How well do first-principles methods describe Cu(C3H4O3N)2·2H2O (P-1)?

Volume. Experiment gives 9.14 Å³/atom (100 K, diffraction). Calculations give 9.104 Å³/atom with HSE06+D3(BJ), 8.57 Å³/atom with r2SCAN+rVV10, 8.918 Å³/atom with rVV10 and 8.722 Å³/atom with r2SCAN+D3(BJ).